In the lab, AgF (Fm-3m) shows a volume of 14.89 Å³/atom (diffraction). According to r2SCAN meta-GGA, rock-salt AgF (Fm-3m, cubic) has an average volume per atom of 14.9 Å³/atom.
At the DFT (PBEsol) level, monoclinic SnPb<sub>2</sub>SeTe<sub>2</sub> (Cm, monoclinic) shows an average volume per atom of 30.9 Å³/atom.
In the lab, unstrained ReO3 (Pm-3m) shows a volume of 13.02 Å³/atom (diffraction). At the RPBE level, hexagonal ReO<sub>3</sub> (P6<sub>3</sub>22, hexagonal) ((0001)-plane biaxial strain: +3%) shows an average volume per atom of 12.5 Å³/atom.
At the DFT (PBE) level, ZrTiWN3 (P3m1) shows a density of states within about 0.2 eV of the Fermi energy of 0.481 states/eV per atom.
At the DFT (PBE) level, tetragonal TiZr<sub>2</sub>C<sub>3</sub> (I4/mmm, tetragonal) shows a density of states within about 0.2 eV of the Fermi energy of 0.142 states/eV per atom, a Drude ħω_p (rms average over x, y and z) of 2.734 eV, an in-plane Drude plasma frequency of 2.658 eV, a c-axis Drude plasma frequency of 2.879 eV, a ρ × λ (directional average) of 37.19 10⁻¹⁶ Ω m² and an in-plane ρλ product of 38.41 10⁻¹⁶ Ω m².
According to r2SCAN meta-GGA, monoclinic Ge<sub>2</sub>SiN<sub>4</sub> (Cc, monoclinic) (sheared by +3.38% between the [010] and [001] axes) has an average distance from each atom to its closest neighbor of 1.778 Å, a shortest N–neighbor distance in the first coordination shell of 1.740 Å and a first-shell N bond distance (max.) of 1.878 Å.
As measured, TiBaO3 (tetragonal, P4mm) has a smallest direct gap of 3.05 eV (single crystal, 298 K, from k^2 extrapolation, optical absorption edge). At the PBE+U level, orthorhombic TiBaO<sub>3</sub> (Amm2, orthorhombic) shows a calculated smallest valence-to-conduction band gap at the same k-point of 2.398 eV.
According to DFT-LDA, rhombohedral GaYO<sub>3</sub> (R-3c, rhombohedral) has a calculated energy band gap of 3.62 eV.
At the SevenNet-l3i5 (machine-learned potential) level, tetragonal RuFe (P4/mmm, tetragonal) (+1% uniaxial strain parallel to [100]) shows a lowest optical-branch frequency at the BZ center (negative for an imaginary mode) of 107.0 cm^-1.
At the DFT (PBEsol) level, monoclinic CuMn<sub>3</sub>F<sub>8</sub> (P2/m, monoclinic) shows a magnetization M of 0.33 μ_B/atom.
At the HSE06 hybrid DFT level, monoclinic ScLuSi<sub>2</sub>O<sub>7</sub> (C2, monoclinic) shows a calculated energy band gap of 6.66 eV.
According to DFT (PBEsol), In2GaSbAs2 (P3m1) (+0.8% uniaxial strain along [0001]) has a density of states within about 0.2 eV of the Fermi energy of 0.085 states/eV per atom, a strain energy per atom of 0.498 meV/atom and a tension-positive uniaxial stress of 0.682 GPa.
According to HSE06@PBE, trigonal ordered Mg<sub>0.5</sub>Zn<sub>0.5</sub>S<sub>0.5</sub>Se<sub>0.5</sub> (P3m1, trigonal) ((0001)-plane biaxial strain: +1.2%) has a calculated smallest valence-to-conduction band gap at the same k-point of 2.999 eV.
At the HSEsol level, a sheet of ZrSSe (remark: doubtful) shows an ionization potential (IP) of 7.09 eV.
At the DFT (PBE) level, Zr2Si3C2Ge3 (R3m) shows a density of states within about 0.2 eV of the Fermi energy of 0.621 states/eV per atom.
At the DFT-LDA level, Cu6Ir3Pt (P-6m2) shows an average volume per atom of 12.5 Å³/atom.
Experiment gives ZrSiTe (P4/nmm) a = 3.69, c = 9.56 Å (PbFCl type, X-ray diffraction). At the DFT (PBEsol) level, tetragonal ZrSiTe (P4/nmm, tetragonal) (remark: doubtful) shows a cell length c of 9.107 Å.
According to DFT (PBEsol), Sr2TiNbO6 (P4/mmm) (+0.8% biaxial strain in the (110) plane) has an average volume per atom of 12.6 Å³/atom.
At the PET-OMat-S (machine-learned potential) level, rhombohedral Ti<sub>2</sub>Hf<sub>2</sub>C<sub>3</sub>N (R-3m, rhombohedral) shows a lowest optical-branch frequency at the BZ center (negative for an imaginary mode) of 87.04 cm^-1.
According to PET-OMat-S (machine-learned potential), orthorhombic ordered AlP<sub>0.5</sub>As<sub>0.5</sub> (Pmn2<sub>1</sub>, orthorhombic) has a Hill shear modulus of 42.71 GPa, an E<sub>Hill</sub> of 107.5 GPa, a Poisson's ratio (Voigt–Reuss–Hill average) of 0.258, a Vickers hardness (empirical model) of 6.450 GPa, a polycrystalline longitudinal sound velocity of 6.611 km/s and an aggregate shear-wave velocity V<sub>S</sub> of 3.775 km/s.
According to r2SCAN meta-GGA, cubic Ga<sub>4</sub>Mn (Im-3m, cubic) has an average volume per atom of 17.3 Å³/atom.
At the r2SCAN meta-GGA level, cubic AlCu<sub>2</sub>Ag (F-43m, cubic) shows a density of 7.965 g/cm3, an average distance from each atom to its closest neighbor of 2.608 Å, a lattice parameter a of 6.022 Å and an Al-site bond length averaged over the 8 nearest neighbours of 2.608 Å.
At the DFT-LDA level, a sheet of TlBr (+0.8% biaxial strain in its plane) shows a lowest optical-branch frequency at the BZ center (negative for an imaginary mode) of 22.68 cm^-1.
At the DFT (PBEsol) level, tetragonal Ni<sub>4</sub>Re (I4/m, tetragonal) shows a density of 12.63 g/cm3, an average distance from each atom to its closest neighbor of 2.482 Å, a lattice parameter a of 5.607 Å, a cell length c of 3.522 Å and a Re-site bond length averaged over the 12 nearest neighbours of 2.497 Å.
According to SevenNet-0 (machine-learned potential), trigonal AlGa<sub>3</sub>In<sub>2</sub>P<sub>6</sub> (P3m1, trigonal) has a bulk modulus of 68 GPa.
According to GFN1-xTB (tight binding), CaF2-type CoSi<sub>2</sub> (sheared by +4.5% between the [001] and [110] axes) (remark: without LO-TO splitting) has a highest Γ-point phonon frequency of 344 cm^-1.
According to DFT (PBE), ScTiC2 (R-3m) (+2% uniaxial strain along [0001], other dimensions held) has a density of states within about 0.2 eV of the Fermi energy of 0.449 states/eV per atom, an avg. Fermi velocity v<sub>F</sub> of 5.420 10⁵ m/s, a strain energy per atom of 4.722 meV/atom and a tension-positive uniaxial stress of 6.518 GPa.
According to DFT (PBEsol), monoclinic ordered Hf<sub>0.5</sub>Zr<sub>0.5</sub>O<sub>2</sub> (P2<sub>1</sub>/m, monoclinic) (+1% uniaxial deformation along [100], cell otherwise fixed) has an electron band mass of 0.84 m₀.
At the DFT (PBE) level, orthorhombic NiCoHfY (Pmc2<sub>1</sub>, orthorhombic) (+0.8% uniaxial strain parallel to [100]) shows an average volume per atom of 17.8 Å³/atom.
According to DFT (PBEsol), trigonal SnSi<sub>2</sub> (P-3m1, trigonal) (remark: doubtful: so small a gap may close between the k-points) has a calculated energy band gap of 0.02 eV.
According to DFT (PBEsol), tetragonal Cu<sub>3</sub>Ir<sub>3</sub>V<sub>2</sub> (P-4m2, tetragonal) (at 20 gigapascals) has a change in cell volume of -6.551 %.
Experimentally, unstrained PtHg2 (P4/mmm) has a = 4.687, c = 2.913 Å (diffraction). Experimentally, unstrained PtHg2 (PtHg2 type, tetragonal, P4/mmm) has a density of 15.6 g/cm³ (calculated from lattice parameters). At the r2SCAN meta-GGA level, PtHg2 (P4/mmm) (-1.5% uniaxial strain along [110]) shows a lattice parameter a of 4.777 Å, a cell length c of 2.961 Å, a density of 14.65 g/cm3, an average distance from each atom to its closest neighbor of 2.810 Å, a shortest Pt–neighbor distance in the first coordination shell of 2.810 Å and a first-shell Pt bond distance (max.) of 2.961 Å.